Calculated properties

Experimentally, Ni3Sn (P63/mmc) has a = 5.28, c = 4.23 Å (D0_19, below 900 C form). With DFT-r2SCAN, we obtain for D019 Ni3Sn a lattice constant a of 5.245 Å, a lattice constant c of 4.208 Å, a density of 9.765 g/cm³, a mean distance to the nearest neighbour of 2.538 Å, a shortest distance from Sn to its first shell of neighbours of 2.623 Å and a longest distance from Sn to its first shell of neighbours of 2.631 Å.
Calculations on AlGaSeTe3Zn (#1) (constrained to the ZnInAlSeTe3 lattice) with r2SCAN+SOC yield a theoretical band gap of 1.60 eV.
With DFT-PBEsol, we obtain for Al5NP4 (I-4) a formation energy of -0.68 eV/atom.
Calculations on CaEuLa2Mg2 (#139) with DFT-r2SCAN yield a theoretical band gap of 0.00 eV.
With HSEsol, we obtain for SrAgF4 (I4/mcm) a density of states within about 0.4 eV of the Fermi level of 0.439 states/eV per atom.
With DFT (LDA), we obtain for Ca4AgZn (P4/mmm) a volume of 27.7 Å³/atom.
With MS-PBEl, we obtain for Zr2NbMoN4 (Pmm2) a density of states within about 0.2 eV of the Fermi level of 0.429 states/eV per atom.
In experiments on GaNbO6Sr2 (I4/m), the band gap is 3.8 eV (powder, diffuse reflectance). With DFT (LDA), we obtain for GaNbO6Sr2 (#225) a theoretical smallest direct gap of 3.299 eV.
With DFT-r2SCAN, we obtain for CdPbP2 (I-42d) a lowest optical phonon at the zone centre (negative if imaginary) of 50.07 cm⁻¹, a mean lattice thermal conductivity at 300 K of 16.34 W/(m K), a lattice thermal conductivity across the c axis at 300 K of 15.87 W/(m K), a lattice thermal conductivity along the c axis at 300 K of 17.30 W/(m K) and a mean lattice thermal conductivity at 300 K with a single isotope of each element of 16.72 W/(m K).
With DFT-PBEsol, we obtain for Ag2Au4Y (#139) a lowest optical phonon at the zone centre (negative if imaginary) of 48.58 cm⁻¹, a resistivity from phonons at 300 K (in the basal plane) of 22.86 μΩ cm, a resistivity from phonons at 300 K (along c) of 24.86 μΩ cm, an electron-phonon coupling constant λ of 0.486 and an electrons' mean free path at 300 K of 6.212 nm.
Calculations on Br2Cl2Cu2Hg (#5) with DFT-r2SCAN yield a lowest optical phonon at the zone centre (negative if imaginary) of 27.78 cm⁻¹.
Calculations on B4TiY (#47) with PET-OMAD-S (machine-learned potential) yield a shear modulus (Hill average) of 171.8 GPa, a Young's modulus (Hill average) of 401.1 GPa, a highest zone-centre vibration of the computed cell of 886.1 cm⁻¹, an energy of mixing from YB2 and TiB2 in the P6/mmm structure of 77.37 meV/atom, a Poisson's ratio (Hill average) of 0.167 and a longitudinal speed of sound in a polycrystal of 9.342 km/s.